formula & symmetry & system & functional & result & measured \\
\hline
rock-salt TlI & - & lattice parameters set to TlAt values & optB88-vdW & theoretical direct band gap 2.196 eV & unstrained TlI (Cmcm): band gap = 2.79 eV \\
Hg2Cd2Se3Te & P-4m2, tetragonal & - & HSE06 & theoretical direct band gap 0.422 eV & - \\
Ga4BAs5 & R3m, rhombohedral & +1% strain along [11-20], no Poisson relaxation & HSE06 & theoretical direct band gap 0.571 eV; elastic strain energy 0.980 meV per atom; uniaxial stress (tension positive) 1.478 GPa & - \\
HfSeH2 & R-3m, rhombohedral & - & HSE06+D3 & theoretical direct band gap 1.577 eV & - \\
CsZn2BO3Cl2 & R32, rhombohedral & - & evGW@r2SCAN & theoretical direct band gap 8.154 eV & - \\
Pb2Nb2O7 & Cmc2_1, orthorhombic & - & BLYP & theoretical direct band gap 2.908 eV & - \\
Fr3At2IBr3Cl3 & Cm & - & HSE06 & theoretical direct band gap 2.964 eV & - \\
Zn4VPN6 & Cm, monoclinic & - & PBEsol & theoretical direct band gap 1.505 eV & - \\
InAl3P4 & R3m & - & HSE06 & theoretical direct band gap 2.827 eV & - \\
LaScO3 & P2_1/m, monoclinic & - & HSE06 & theoretical direct band gap 5.397 eV & LaScO3 (Pnma): band gap = 6.0 eV (onset of optical conductivity) \\
KAgO2 & C2/c & +1% biaxial strain in the (001) plane & DD-r2SCANH & theoretical direct band gap 4.336 eV & - \\
YCuOTe & P4/nmm, tetragonal & - & PBEsol & theoretical direct band gap 1.802 eV & - \\
K4CdAs2 & R-3m & - & HSE06@PBE & theoretical direct band gap 1.284 eV & - \\
LiInSe2 & R-3m & - & HSE06 & theoretical direct band gap 1.892 eV & LiInSe2 (Pna21): band gap = 2.83 eV (300 K, UV-vis-NIR transmission) \\
Mg2CdZn3Te6 & P3m1, trigonal & +1.6% equibiaxial strain in (0001) & HSE06 & theoretical direct band gap 2.014 eV & - \\
CoSbS & P2_13, cubic & - & DD-r2SCANH & theoretical direct band gap 1.261 eV & CoSbS (Pbca): band gap = 0.69 eV (polycrystal, Arrhenius slope of the intrinsic resistivity above 700 K) \\